Calculated properties

HSE06 hybrid DFT gives CsGeI3 (R3m) (on the r2SCAN+rVV10 structure) a computed least direct gap of 1.09 eV. In experiments on it, the band gap is 1.6 eV.

B3LYP predicts that Fe2Mo3O8 (P63mc) has a spin moment of Fe of 3.44 μB and a spin moment of Mo of 0.01 μB. Experiment gives it an ordered moment of 4.61 μB (hexagonal polar, for Fe, 1.7 K, neutron powder diffraction).